First-principles data

PBEsol predicts that tetragonal BeCd2SeTe2 (space group I-4m2, no. 119) has a θD^el of 206.6 K.

LDA predicts that tetragonal SnTi2 (space group I4/mmm, no. 139) has a V/N of 17.2 Å³ per atom. Experimentally, SnTi2 (P63/mmc) has a volume of 17.81 Å³/atom (diffraction).